Calculated properties

When AlLiGe [F-43m] is calculated with DFT-LDA, the volume is 17.0 Å³ per atom. Experimentally, it has a volume of 17.81 Å³/atom (293 K, diffraction).

When Hg3Zn3Se4Te2 [Cm] (at 1 GPa) is calculated with Stillinger-Weber (force field), the volume is 26.8 Å³ per atom.

When Co2TaB2 [I4/mmm] is calculated with SevenNet-l3i5 (machine-learned potential), the volume is 9.7 Å³ per atom.

We ran DFT (PBEsol) on L12 Rh3V (+1.2% uniaxial strain along [001]) and found that its volume is 13.3 Å³ per atom. When unstrained Rh3V (Pm-3m) is measured, the volume is 13.55 Å³/atom (diffraction).

We ran SevenNet-0 (machine-learned potential) on L12 Ir3Ti [Pm-3m] (+1% biaxial strain in the (001) plane) and found that its volume is 14.6 Å³ per atom. Experiment gives unstrained Ir3Ti (Pm-3m) a volume of 14.36 Å³/atom (diffraction).

When AlCoIrZr [F-43m] is calculated with DFT-LDA, the volume is 14.3 Å³ per atom.

We ran DFT (PBEsol) on RuCuW4Ta4 [Cmmm] and found that its volume is 15.9 Å³ per atom.

We ran MACE-MPA-0 (machine-learned potential) on GaInBaTe4 [P-42m] and found that its volume is 38.6 Å³ per atom.

When MnMo2Ta [Immm] is calculated with DFT-LDA, the volume is 14.4 Å³ per atom.

We ran GFN1-xTB (tight binding) on GeSi7 [Pmm2] and found that its volume is 22.3 Å³ per atom.

We ran HISS on Sn4AuCo [P4/mmm] and found that its volume is 21.5 Å³ per atom.

We ran r2SCAN meta-GGA on AlB2-type ScB2 and found that its volume is 10.1 Å³ per atom. Experimentally, it has a volume of 10.08 Å³/atom (diffraction).